Calculated properties

1. RuF2I2 in No. 65: HISS (remark: not the ground state) largest atomic spin magnetic moment 1.463 Bohr magnetons
2. NiCr4InSe8 in No. 216: HSE12 (remark: doubtful) largest atomic spin magnetic moment 3.193 Bohr magnetons
3. WMn3O6 in No. 148: HSE06 (remark: not the ground state) largest atomic spin magnetic moment 4.562 Bohr magnetons; vs observed: WMn3O6 (Ni3TeO6-type, R3): ordered moment = 4.4 μB (for Mn, 5 K, neutron powder diffraction)
4. Ca2CrO4 in I4/mmm, spins alternating (101) planes: HSE06 largest atomic spin magnetic moment 2.005 Bohr magnetons
5. Al2Ni3Co in No. 47, moments aligned in the same direction: AM05 largest atomic spin magnetic moment 1.469 Bohr magnetons
6. Cs2KMoBr6 in Fm-3m: HSE06 (remark: doubtful: two programs disagree under PBEsol) largest atomic spin magnetic moment 2.556 Bohr magnetons
7. CrNa3Cl6 in No. 163: LDA largest atomic spin magnetic moment 2.705 Bohr magnetons
8. tapiolite iron(II) tantalate: PBEsol+U largest atomic spin magnetic moment 3.665 Bohr magnetons; vs observed: ordered moment = 4.08 μB (for Fe)
9. Sn2FeBa3O9 in No. 164, at 2.5 GPa: HSE06 largest atomic spin magnetic moment 3.803 Bohr magnetons
10. Ga3InFe2Se8 in No. 5, AFM, alternating (001) planes: WC largest atomic spin magnetic moment 3.240 Bohr magnetons
11. CoLa2PbSrTe2O12 in No. 146: GGA-PBEsol (remark: doubtful: two programs disagree under PBEsol) largest atomic spin magnetic moment 2.498 Bohr magnetons
12. MnSrSeO6 in No. 149, lattice fixed to that of SrMnSO6: HSE06 largest atomic spin magnetic moment 2.641 Bohr magnetons